Computed values

K2CaH2Br2 [P4/mmm, No. 123] was studied in PBE+D3(BJ), where its formation energy per atom equals -1.26 eV per atom.

RbScRu2O6 [P4/mmm, No. 123] was studied in optB86b-vdW (remark: doubtful: it includes the strain energy of another functional's geometry), where its formation energy per atom equals -1.67 eV per atom.

Within revPBE, PbSrHf2O6 [P4/mmm] (remark: doubtful: it includes the strain energy of another functional's geometry) is found to have a formation energy per atom of -2.81 eV per atom.

Within PET-OMat-S (machine-learned potential), TaSiGe2 [P-4m2, No. 115] (remark: doubtful: it relaxed to a cell whose proportions differ from the given one's by over 8%) is found to have a formation energy per atom of 0.64 eV per atom.

Within DFT-PBE, ordered Zn0.5Hg0.5Se0.5Te0.5 [R3m, No. 160] is found to have a formation energy per atom of -0.32 eV per atom.

ordered Ge0.25Si0.75O2 [P321, No. 150] was studied in DFT-PBE (remark: doubtful: it includes the strain energy of another functional's geometry), where its formation energy per atom equals -2.25 eV per atom.

Sn2SbCl [P-6m2, No. 187] was studied in DFT (LDA) (remark: doubtful: it includes the strain energy of another functional's geometry), where its formation energy per atom equals -0.35 eV per atom.

BaLa2HfO6 [R32, No. 155] was studied in MACE-MPA-0 (machine-learned potential), where its formation energy per atom equals -3.15 eV per atom.

ScY2AlO6 [R3, No. 146] was studied in DFT-PBE, where its formation energy per atom equals -3.28 eV per atom.

Nb2AlCN2 [I4mm] was studied in SevenNet-l3i5 (machine-learned potential), where its formation energy per atom equals -0.79 eV per atom.

AuCr2CoO4 [C2/m, No. 12] was studied in DFT-PBE, where its formation energy per atom equals -1.23 eV per atom.

Lu3GeN3O2 [Fmm2, No. 42] was studied in MACE-MPA-0 (machine-learned potential), where its formation energy per atom equals -1.92 eV per atom.

TiTa2Nb2N5 [C2/m, No. 12] was studied in DFT-PBE, where its formation energy per atom equals -1.14 eV per atom.

ordered AlP0.2As0.8 [I-4m2, No. 119] was studied in PET-MAD-S 1.6 (machine-learned potential), where its formation energy per atom equals -0.64 eV per atom.

Within DFT-PBEsol, ordered Sc0.6In0.4N [I4/mmm, No. 139] is found to have a formation energy per atom of -1.18 eV per atom.

GeC [Cm, No. 8] was studied in DFT-r2SCAN, where its formation energy per atom equals 0.72 eV per atom.

In5GaP3As3 [Cm, No. 8] was studied in DFT-PBEsol, where its formation energy per atom equals -0.21 eV per atom.

Within DFT-r2SCAN, CdIn2SiO6 [P-6m2, No. 187] is found to have a formation energy per atom of -1.73 eV per atom.

Within DFT-PBE, NbVReWS8 [Pmm2, No. 25] (remark: doubtful: it includes the strain energy of another functional's geometry) is found to have a formation energy per atom of -0.84 eV per atom.

Within PET-MAD-S 1.6 (machine-learned potential), InAuS [Pma2] (remark: doubtful: it includes the strain energy of another functional's geometry) is found to have a formation energy per atom of -0.14 eV per atom.

Ti2CoCu [P21/m, No. 11] was studied in rev-vdW-DF2 (remark: doubtful: it includes the strain energy of another functional's geometry), where its formation energy per atom equals -0.15 eV per atom.

La3Sn2N3O4 [Immm, No. 71] was studied in MACE-MPA-0 (machine-learned potential), where its formation energy per atom equals -1.78 eV per atom.

ordered NiPS1.5Se1.5 [R3, No. 146] was studied in rev-vdW-DF2, where its formation energy per atom equals -0.23 eV per atom.

CaBeO4 [P21/c, No. 14] was studied in PBEsol+D3 (remark: doubtful: it includes the strain energy of another functional's geometry), where its formation energy per atom equals -1.75 eV per atom.

Within r2SCAN+rVV10, Ge2Ga2Te5 [R3m, No. 160] (remark: doubtful: it includes the strain energy of another functional's geometry) is found to have a formation energy per atom of -0.15 eV per atom.

Within DFT (LDA), AlF3 [Pm-3m] is found to have a formation energy per atom of -3.77 eV per atom. As measured, AlF3 (R-3c) has a formation enthalpy of -1504 kJ/mol (298 K).

Within MACE-MPA-0 (machine-learned potential), ZrTaSi2 [Pmmm, No. 47] is found to have a formation energy per atom of -0.35 eV per atom.

SrZnF4 [P4/mmm] was studied in PET-MAD-S 1.6 (machine-learned potential), where its formation energy per atom equals -3.28 eV per atom.

Within DFT-PBEsol, YTaO4 [P-4m2, No. 115] is found to have a formation energy per atom of -3.16 eV per atom. When YTaO4 (M' monoclinic, P2/c) is measured, the formation enthalpy is -2067 kJ/mol (powder, 298 K, oxide melt solution calorimetry with literature oxide enthalpies).

Within r2SCAN+rVV10, HfPtTe4 [P2/m, No. 10] (remark: doubtful: it includes the strain energy of another functional's geometry) is found to have a formation energy per atom of -0.58 eV per atom.

A 2D sheet of Ta3MoSe8 was studied in DFT-PBEsol (remark: doubtful: it includes the strain energy of another functional's geometry), where its formation energy per atom equals -0.72 eV per atom.

Within DFT-r2SCAN, ordered Sc0.6Ga0.2Al0.2N [I4mm, No. 107] is found to have a formation energy per atom of -1.55 eV per atom.